First-principles data

Task: estimate the DFT (r2SCAN) result for Ti4NiAl8 in Cmmm.
Answer: cell volume per atom 15.6 Å3/atom

Q: What does DFT (r2SCAN) give for Th$_2$OsSi$_3$ in Imm2?
A: The bulk modulus B is 132 GPa.

Q: What does DFT (r2SCAN) give for ZnBe$_3$O$_4$ in Pmn2$_1$?
A: The E$_f$ is -2.60 eV/atom.

Task: estimate the DFT (r2SCAN) result for MgPd in P4/mmm (no spin).
Answer: bulk modulus B 105 GPa

Q: What does r2SCAN+rVV10 give for BeGe$_2$Te in R3m?
A: The ρ$_{calc}$ is 5.16 g cm⁻³, the decomposition energy (negative if stable) is 115 meV/atom and the cohesive energy is 3.74 eV/atom.

Task: estimate the r2SCAN+rVV10 result for K2LiCoCl6 in Fm-3m.
Answer: calculated min. direct gap 1.56 eV

Q: What does r2SCAN linear response give for AgAs2O6 in C2/m (transition: Néel)?
A: The mean-field Néel temperature T_N from linear-response theory is 133 K, the Curie-Weiss temperature from linear response is -93 K, the spin-wave bandwidth (linear response) is 96 meV and the magnon velocity from linear response is 63.1 km/s.

Task: estimate the r2SCANh result for Sr2HfTiO6 in C2/m.
Answer: cell volume per atom 12.7 Å3/atom

Task: estimate the hybrid DFT (HSE06) result for anti-K2NiF4-type Ba$_4$Bi$_2$O.
Answer: calculated min. direct gap 1.05 eV

Q: What does DFT (r2SCAN) give for LuCuS$_2$ in Cm?
A: The ρ$_{calc}$ is 6.39 g cm⁻³, the decomposition energy (negative if stable) is 8 meV/atom and the cohesive energy is 5.08 eV/atom.

Task: estimate the DFT (r2SCAN) result for SrV2F6 in P-31m.
Answer: maximum local magnetic moment 2.25 Bohr magnetons, magnetization 0.00 T and ferromagnetic stabilization energy relative to the lowest competing magnetic order -39 meV per magnetic atom

Task: estimate the r2SCAN+rVV10 result for Cs2LuCrS4 in R-3m.
Answer: E$_f$ -1.65 eV/atom

Q: What does DFT (r2SCAN) give for Pb$_2$SnF$_6$ in P4/nmm?
A: The ρ$_{calc}$ is 7.19 g cm⁻³, the decomposition energy (negative if stable) is 8 meV/atom and the cohesive energy is 4.08 eV/atom.

Q: What does hybrid DFT (HSE06) give for alpha-zirconium nitride bromide?
A: The calculated min. direct gap is 2.88 eV.

Task: estimate the r2SCAN+U result for Ca$_2$MnRuO$_6$ in P2$_1$/c.
Answer: maximum local magnetic moment 3.18 Bohr magnetons, magnetization 0.10 T, abs(P(E$_F$)) 100 % and ferromagnetic stabilization energy relative to the lowest competing magnetic order -125 meV per magnetic atom

Q: What does DFT (r2SCAN) give for ScFe$_2$B$_2$ in I4/mmm (no spin)?
A: The rigidity modulus is 95.1 GPa and the modulus of elasticity is 245 GPa.

Task: estimate the DFT-PBE result for Er$_3$O$_4$Br in Cmcm.
Answer: E$_f$ -3.36 eV/atom

Q: What does r2SCAN+rVV10 give for K6LaSb3 in C2/m?
A: The calculated min. direct gap is 1.28 eV.

Q: What does hybrid DFT (HSE06) give for Na$_2$HgF$_4$ in Cmmm?
A: The calculated min. direct gap is 4.28 eV.

Task: estimate the r2SCAN+rVV10 result for tetragonal β-bismuth trioxide.
Answer: cell volume per atom 16.7 Å3/atom
Experiment gives it a volume of 16.91 Å³/atom (diffraction).

Task: estimate the r2SCAN+D4 result for AuAsF$_8$ in P$\bar{1}$.
Answer: decomposition energy (negative if stable) 5 meV/atom

Task: estimate the hybrid DFT (HSE06) result for In2WO6 in P21212.
Answer: calculated electronic band gap 4.10 eV

Q: What does DFT-PBE give for PbF3 in R-3?
A: The cell volume per atom is 22.5 Å3/atom.

Q: What does r2SCAN+rVV10 give for LiAlSi in F$\bar{4}$3m?
A: The E$_f$ is -0.25 eV/atom.

Q: What does hybrid DFT (HSE06) give for PtBr4 in I-43m?
A: The calculated electronic band gap is 1.80 eV.

Q: What does r2SCAN+U give for MnRu$_2$O$_6$ in P6$_3$/mcm?
A: The E$_f$ is -1.34 eV/atom.

Task: estimate the r2SCAN+D4 result for rhodium(III) oxide hydroxide (RhO(OH)) in Pna2$_1$.
Answer: magnetization M 0.00 μ_B/atom

Task: estimate the DFT (r2SCAN) result for LuZn$_2$ in Imma.
Answer: bulk modulus B 82 GPa

Q: What does DFT-PBE give for BaCuVS$_4$ in I$\bar{4}$?
A: The E$_f$ is -1.15 eV/atom.

Task: estimate the DFT (r2SCAN) result for Mg$_3$V$_2$O$_5$ in C2/m.
Answer: E$_f$ -2.67 eV/atom

Task: estimate the DFT (r2SCAN) result for CuTaSe$_2$ in P6$_3$mc.
Answer: E$_f$ -0.60 eV/atom

Task: estimate the DFT (r2SCAN) result for Mn$_4$OSe$_3$ in R3m.
Answer: maximum local magnetic moment 3.88 Bohr magnetons, magnetization 0.64 T and ferromagnetic stabilization energy relative to the lowest competing magnetic order -352 meV per magnetic atom